Calculated properties

cubic intermetallic AuAgIn (space group F-43m) by DFT-LDA → volume 20.9 Å³ per atom
cubic Sc3PbC (scandium lead carbide) (space group Pm-3m) by DFT (PBEsol) → volume 18.3 Å³ per atom
Al (space group Fm-3m), +0.8% biaxial strain in the (111) plane by DFT (PBEsol) → volume 16.3 Å³ per atom [experiment: unstrained Al (Fm-3m): volume = 16.60 Å³/atom (diffraction)]
Rh3Pt (space group P-6m2) by DFT (PBEsol) → volume 14.0 Å³ per atom
L12 LuPt3 by DFT (PBE) → volume 17.1 Å³ per atom [experiment: volume = 16.33 Å³/atom (diffraction)]
tetragonal intermetallic Ta2RuCu (space group I4/mmm) by DFT (PBE) → volume 15.6 Å³ per atom
tetragonal ordered Sc0.5Al0.5N (space group P4/mmm), +3.6% [110] uniaxial strain by PET-MAD-S 1.6 (machine-learned potential) → volume 10.2 Å³ per atom
rorisite (CaClF) (space group P4/nmm), -3% equibiaxial strain in (001) by PET-OMat-S (machine-learned potential) → volume 18.2 Å³ per atom [experiment: unstrained CaClF (P4/nmm): volume = 17.23 Å³/atom (diffraction)]
trigonal CHf2N2Ti (space group P3m1) by r2SCAN meta-GGA → volume 11.2 Å³ per atom
tetragonal LaCuSb2 (lanthanum copper antimonide) (space group P4/nmm) by DFT (PBEsol) → volume 24.0 Å³ per atom
chalcopyrite-type LiN2P, at a pressure of 15 GPa by DFT (PBEsol) → volume 8.5 Å³ per atom [experiment: LiN2P (I-42d) at ambient pressure: volume = 9.31 Å³/atom (diffraction)]
ZrTaC2 (space group P4/mmm) by MACE-MPA-0 (machine-learned potential) → volume 12.1 Å³ per atom
Ga3NP2 (space group Imm2) by PET-OMat-S (machine-learned potential) → volume 17.4 Å³ per atom
3C-SiC (space group F-43m), at 6 GPa by DFT (PBEsol) → volume 10.1 Å³ per atom [experiment: SiC (F-43m) at ambient pressure: volume = 10.35 Å³/atom (diffraction)]
B2 GaRu (space group Pm-3m) by r2SCAN meta-GGA → volume 13.5 Å³ per atom [experiment: volume = 13.64 Å³/atom (diffraction)]
antifluorite lithium selenide (space group Fm-3m) by SevenNet-0 (machine-learned potential) → volume 18.6 Å³ per atom [experiment: volume = 18.05 Å³/atom (diffraction)]
Li2PtGa (space group F-43m) by DFT (PBEsol) → volume 13.4 Å³ per atom [experiment: volume = 13.97 Å³/atom (diffraction)]
Nb3Ru2Al (space group P4/mmm) by DFT (PBEsol) → volume 15.9 Å³ per atom
wurtzite zinc oxide, at a pressure of 4 GPa by DFT (PBEsol) → volume 11.5 Å³ per atom [experiment: ZnO (P63mc) at ambient pressure: volume = 11.90 Å³/atom (293 K, diffraction)]
cubic ordered In0.75Al0.25Sb (space group P-43m) by PET-OMAD-S (machine-learned potential) → volume 33.1 Å³ per atom
Rb4I3Br (space group Pm-3m) by DFT (PBEsol) → volume 46.6 Å³ per atom
zinc-blende InP (space group F-43m) by DFT (PBE) → volume 26.4 Å³ per atom [experiment: volume = 25.41 Å³/atom (diffraction)]
BeZnS2 (space group P3m1), +1% uniaxial strain along [0001] by rSCAN → volume 17.0 Å³ per atom
tetragonal intermetallic Hf2Li (space group I4/mmm) by DFT (PBE) → volume 21.1 Å³ per atom